Computed values

Task: estimate the MACE-MPA-0 (machine-learned potential) result for BaPbGe₂O₆ in P4/mmm.
Answer: C44 129.7 GPa, Poisson's ratio (Hill) 0.263, longitudinal wave velocity of the polycrystalline aggregate 5.896 km s⁻¹, vt (polycrystal) 3.345 km s⁻¹ and elastic Debye temperature θD 479.4 K

Q: What does GW (G0W0 from PBE) give for HfPtS4 in P2/m (+0.75% biaxial strain in the (100) plane)?
A: The theoretical VBM–CBM gap is 1.32 eV.

Q: What does PET-OMat-S (machine-learned potential) give for TlPb in R-3m?
A: The polycrystalline shear modulus in the Voigt-Reuss-Hill approximation is 14.04 GPa, the Hill-averaged Young's modulus is 36.76 GPa, the C11 is 51.62 GPa, the C12 is 34.57 GPa, the C13 is 10.72 GPa and the C33 is 74.12 GPa.

Task: estimate the GFN1-xTB (tight binding) result for Ga₄NP₂As in Amm2 (at 8 GPa).
Answer: volume 18.6 Å3/atom

Task: estimate the LAK result for Pd8SiGe3 in P-6m2 (remark: doubtful: it includes the strain energy of another functional's geometry).
Answer: ΔEf -0.31 eV/atom

Task: estimate the GGA-PBE result for AgCaAlAs2 in Pmmm.
Answer: crystallographic density Dx 3.887 g/cm^3, average nearest-neighbor distance ⟨dNN⟩ 2.728 angstrom, a-axis length 3.931 angstrom, b 4.908 angstrom, c 7.191 angstrom and average Ag-site bond length (4 nearest neighbors) 2.717 angstrom

Experimentally, LaSb5O12 (R-3m) has a volume of 13.96 Å³/atom (293 K, diffraction).
Q: What does GGA-PBEsol give for LaSb₅O₁₂ in R-3m?
A: The volume is 14.1 Å3/atom.

Q: What does GGA-PBE give for TiZrO₄ in R-3m (at 9 GPa)?
A: The electron band mass is 0.95 m₀.

In experiments on unstrained Cu2NiSn (Fm-3m), the volume is 13.26 Å³/atom (diffraction).
Task: estimate the GGA-PBE result for Cu₂NiSn in Pmmn (+3% biaxial strain in the (001) plane).
Answer: volume 14.7 Å3/atom

Q: What does r²SCAN give for Co₄NiSi₁₀ in Immm (-0.8% biaxial strain in the (001) plane)?
A: The longest Co–neighbour distance in the first coordination sphere is 2.316 angstrom and the (001) out-of-plane strain is 0.648 %.

Q: What does GGA-PBE give for Cu₂Cd₅ in P6₃/mmc (-0.75% uniaxial strain along [0001])?
A: The volume is 19.0 Å3/atom.

Task: estimate the GGA-PBEsol result for Ge3Si7 in R3m.
Answer: electron band mass 0.26 m₀

Task: estimate the GFN1-xTB (tight binding) result for Ge9Si in Imm2.
Answer: softest optical mode frequency at q = 0 (negative if unstable) 55.55 1/cm

Task: estimate the LDA result for ZrMo₃C₂N₂ in P-3m1.
Answer: theoretical VBM–CBM gap 0.00 eV

Task: estimate the PBE+D3(BJ) result for AgBiO₂ in P4mm (remark: doubtful: the gap is so narrow that the bands may be crossed or inverted).
Answer: theoretical smallest direct gap 0.506 eV

Q: What does r²SCAN give for Al₃GaO₆ in Cm (remark: without LO-TO splitting)?
A: The maximum zone-center phonon frequency (no LO-TO splitting) is 823 1/cm.

Q: What does Tersoff (force field) give for SiGe₃ in P-6m2 (+2% uniaxial strain along [1-100], other dimensions held)?
A: The E(ε) − E(0) is 4.328 meV/atom and the tension-positive uniaxial stress is 3.118 GPa.

Task: estimate the SevenNet-l3i5 (machine-learned potential) result for Mn3NiN in P-4m2 (-1.2% biaxial strain in the (001) plane) (remark: doubtful).
Answer: E(ε) − E(0) 1.521 meV/atom and ⟨σ∥⟩ (tension positive) -1.547 GPa

Q: What does GGA-PBE give for Pb2Si4C3Ge3 in P3m1 (on the lattice of Sn2Si4C3Ge3)?
A: The mean density of states in a window of roughly ±0.4 eV centred on EF is 0.127 states/eV per atom.

Task: estimate the GGA-PBEsol result for delafossite CuRhO₂.
Answer: hole conductivity effective mass (directional harmonic mean) 2.032 m₀

Task: estimate the GGA-PBE result for GeSi2N4 in Pm (+2.4% biaxial strain in the (100) plane, other dimensions held).
Answer: hole conductivity effective mass (directional harmonic mean) 1.173 m₀ and ⟨σ∥⟩ (tension positive) 11.19 GPa

In experiments on unstrained GaSb (F-43m), the longitudinal speed of sound is 4.3 km/s and the transverse speed of sound is 2.52 km/s. In experiments on unstrained GaSb (zincblende, F-43m), the Debye temperature is 266 K (300 K).
Q: What does LDA give for zinc-blende GaSb in F-43m (on the lattice of GaBi)?
A: The longitudinal wave velocity of the polycrystalline aggregate is 3.768 km s⁻¹, the vt (polycrystal) is 2.397 km s⁻¹ and the elastic Debye temperature θD is 250.8 K.

Q: What does PBE+D3(BJ) give for TaWS₄ in Cm?
A: The ΔEf is -1.07 eV/atom.

Task: estimate the GGA-PBE result for Cs₂TeCl₃Br₃ in R3m (remark: without LO-TO splitting).
Answer: maximum zone-center phonon frequency (no LO-TO splitting) 252 1/cm